Q: What does DFT-r2SCAN give for Zr incorporated on the La sublattice in LaPd7 (space group No. 225) (1 out of 4)?
A: The lattice parameter a is 8.052 Å, the mean dopant-site bond length (CN = 12) is 2.769 Å and the ΔV_atom/V_atom is -1.680 %.

Q: What does DFT-r2SCAN give for Ti4CrCN4 (space group R3m)?
A: The lattice parameter a is 3.001 Å and the c-axis lattice parameter is 36.53 Å.

Q: What does DFT-r2SCAN give for Rh3NiAl6 (space group No. 156)?
A: The lattice parameter a is 4.119 Å and the c-axis lattice parameter is 10.14 Å.

Task: estimate the DFT-r2SCAN result for SrLaTi2O6 (space group No. 31).
Answer: lattice parameter a 7.836 Å, cell length b 5.544 Å and c-axis lattice parameter 5.550 Å

Task: estimate the DFT-HSE06 result for In8PoS7Se4 (space group Cm) (close pair).
Answer: lattice parameter a 15.10 Å, cell length b 15.04 Å, c-axis lattice parameter 13.91 Å and shortest Po···Po pair distance d_min 3.460 Å

Q: What does DFT-r2SCAN give for Ge10Si5C (space group No. 1)?
A: The lattice parameter a is 3.866 Å, the cell length b is 6.705 Å and the c-axis lattice parameter is 12.80 Å.

Task: estimate the DFT-r2SCAN result for Hf substituting for Zr in ZrMoSi4C6 (space group Pmm2) (1 in 4).
Answer: lattice parameter a 3.159 Å, cell length b 3.182 Å, c-axis lattice parameter 13.92 Å, mean dopant-site bond length (CN = 4) 2.148 Å and ΔV_atom/V_atom -0.165 %

Q: What does DFT-r2SCAN give for Si incorporated on the Ga sublattice in ordered In0.5Ga0.5MnO3 (space group No. 146) (1 out of 4)?
A: The lattice parameter a is 5.110 Å, the c-axis lattice parameter is 14.04 Å, the mean dopant-site bond length (CN = 6) is 1.819 Å and the ΔV_atom/V_atom is -0.521 %.

Q: What does DFT-r2SCAN give for thenardite-type Cd2SiO4?
A: The lattice parameter a is 6.013 Å, the cell length b is 9.815 Å and the c-axis lattice parameter is 11.87 Å.
In the lab, Cd2SiO4 (Fddd) shows a = 6.011 Å (single crystal, single-crystal X-ray diffraction, on the paper's own axes).

Q: What does DFT-r2SCAN give for Cd incorporated on the Fe sublattice in cubic BaFeO3 (space group No. 221) (1 out of 7)?
A: The lattice parameter a is 4.005 Å, the mean dopant-site bond length (CN = 6) is 2.253 Å and the ΔV_atom/V_atom is 5.074 %.

Q: What does DFT-r2SCAN give for FeGe3 (space group No. 2)?
A: The lattice parameter a is 4.619 Å, the cell length b is 4.679 Å, the c-axis lattice parameter is 6.359 Å, the crystal density is 7.245 g cm⁻³, the average nearest-neighbor distance ⟨d_NN⟩ is 2.398 Å and the separation of the closest pair of atoms is 2.366 Å.

Task: estimate the DFT-HSE06 result for Pb incorporated on the Li sublattice (site 2 of 3) in Li3NbO4 (space group No. 13) (1 out of 12).
Answer: lattice parameter a 5.314 Å, cell length b 6.230 Å, c-axis lattice parameter 5.190 Å, mean dopant-site bond length (CN = 6) 2.428 Å and ΔV_atom/V_atom 10.46 %

Task: estimate the DFT-r2SCAN result for Nb substituting for Ta in D022 TaAl3 (space group I4/mmm) (1 in 9).
Answer: lattice parameter a 3.835 Å, c-axis lattice parameter 8.513 Å, mean dopant-site bond length (CN = 12) 2.816 Å and ΔV_atom/V_atom 0.077 %

Q: What does DFT-r2SCAN give for FrAgGeF6 (space group No. 149)?
A: The lattice parameter a is 5.912 Å and the c-axis lattice parameter is 6.126 Å.

Q: What does DFT-PBEsol give for Mn incorporated on the vanadium sublattice (next to 3 C and 3 N) in Zr4V2C3N3 (space group No. 156) (1 out of 6)?
A: The lattice parameter a is 3.188 Å, the c-axis lattice parameter is 15.14 Å, the mean dopant-site bond length (CN = 6) is 2.211 Å and the ΔV_atom/V_atom is 0.197 %.

Task: estimate the r2SCAN+D3(BJ) result for Cd2SnBr6 (space group No. 12).
Answer: lattice parameter a 17.22 Å, cell length b 4.074 Å and c-axis lattice parameter 8.029 Å

Q: What does DFT-r2SCAN give for Nb incorporated on the Ta sublattice in ordered TaW0.5Mo0.5P2 (space group No. 187) (1 out of 8)?
A: The lattice parameter a is 3.273 Å, the c-axis lattice parameter is 13.01 Å, the mean dopant-site bond length (CN = 6) is 2.524 Å and the ΔV_atom/V_atom is 0.072 %.

Task: estimate the DFT-HSE06 result for Ni2P2O7 (space group C2/m) (remark: not the ground state).
Answer: lattice parameter a 6.436 Å, cell length b 8.268 Å and c-axis lattice parameter 4.476 Å

Q: What does DFT-r2SCAN give for Mg incorporated on the Mn sublattice in TiTaMn4 (space group No. 216) (1 out of 16) (remark: doubtful: the cells may be in different spin or electronic states, so their differences needn't come from the stated change)?
A: The lattice parameter a is 6.974 Å, the mean dopant-site bond length (CN = 6) is 2.518 Å and the ΔV_atom/V_atom is 6.211 %.

Task: estimate the DFT-PBEsol result for Sn incorporated on the Ga sublattice (site 1 of 3) in La2Rh3PdGa4 (space group No. 21) (1 out of 12) (remark: doubtful: the k-mesh, or the interpolation on it, may be too coarse).
Answer: lattice parameter a 6.025 Å and cell length b 6.054 Å

Q: What does DFT-r2SCAN give for Sc3PtNi2 (space group No. 123)?
A: The lattice parameter a is 3.204 Å and the c-axis lattice parameter is 9.539 Å.

Q: What does DFT-r2SCAN give for PdNiCuSn (space group No. 47)?
A: The lattice parameter a is 3.764 Å, the cell length b is 3.777 Å and the c-axis lattice parameter is 3.988 Å.

Q: What does DFT-PBEsol give for S incorporated on the O sublattice (site 1 of 5) in BaV2O6 (space group No. 21) (1 out of 18)?
A: The lattice parameter a is 8.887 Å, the cell length b is 13.24 Å, the c-axis lattice parameter is 7.825 Å, the mean dopant-site bond length (CN = 2) is 2.190 Å and the ΔV_atom/V_atom is 9.672 %.

Q: What does DFT-r2SCAN give for Al incorporated on the Ga sublattice (site 1 of 3) in Sr2Pt3AuGa4 (space group No. 21) (1 out of 12)?
A: The lattice parameter a is 6.303 Å, the cell length b is 6.431 Å, the c-axis lattice parameter is 9.972 Å, the mean dopant-site bond length (CN = 4) is 2.544 Å and the ΔV_atom/V_atom is -0.049 %.

Q: What does DFT-r2SCAN give for wurtzite ZnSe (space group P63mc)?
A: The lattice parameter a is 4.000 Å and the c-axis lattice parameter is 6.570 Å.
As measured, it has a = 4 Å (wurtzite, metastable phase).

Q: What does DFT-r2SCAN give for ordered Sc0.5Al0.5N (space group No. 10)?
A: The lattice parameter a is 5.261 Å, the cell length b is 3.033 Å and the c-axis lattice parameter is 7.435 Å.

Q: What does DFT-HSE06 give for Ga substituting for Hf in HfV2MoO10 (space group Pmn21) (1 in 4)?
A: The lattice parameter a is 5.560 Å, the cell length b is 11.85 Å, the c-axis lattice parameter is 7.011 Å, the mean dopant-site bond length (CN = 6) is 1.962 Å and the ΔV_atom/V_atom is -1.331 %.

Q: What does DFT-r2SCAN give for La4RuIr (space group No. 65)?
A: The lattice parameter a is 9.546 Å, the cell length b is 9.592 Å, the c-axis lattice parameter is 4.312 Å, the crystal density is 7.140 g cm⁻³, the average nearest-neighbor distance ⟨d_NN⟩ is 2.862 Å and the separation of the closest pair of atoms is 2.852 Å.

Q: What does DFT-r2SCAN give for Br incorporated on the Te sublattice (next to 1 In and 2 Sb) in a sheet of BiInSb2Te6 (1 out of 12)?
A: The lattice parameter a is 4.323 Å, the cell length b is 7.524 Å, the vertical height h between the lowest and highest atoms is 7.350 Å, the mean dopant-site bond length (CN = 3) is 3.053 Å and the change in the in-plane area per atom is 1.105 %.

Q: What does DFT-r2SCAN give for Sr incorporated on the Ca sublattice (15-fold site) in Ca2Ni12P7 (space group No. 174) (1 out of 4)?
A: The lattice parameter a is 9.030 Å, the c-axis lattice parameter is 3.669 Å, the mean dopant-site bond length (CN = 15) is 2.978 Å and the ΔV_atom/V_atom is 0.985 %.

Q: What does DFT-r2SCAN give for Hg2Zn3Se4Te (space group Imm2)?
A: The lattice parameter a is 4.188 Å, the cell length b is 4.207 Å, the c-axis lattice parameter is 30.02 Å, the crystal density is 6.535 g cm⁻³, the average nearest-neighbor distance ⟨d_NN⟩ is 2.551 Å and the separation of the closest pair of atoms is 2.474 Å.

Task: estimate the DFT-r2SCAN result for Tl incorporated on the Al sublattice in beta-Mn-type Mo3Al2C (1 out of 8).
Answer: lattice parameter a 6.903 Å, mean dopant-site bond length (CN = 12) 2.905 Å and ΔV_atom/V_atom 2.039 %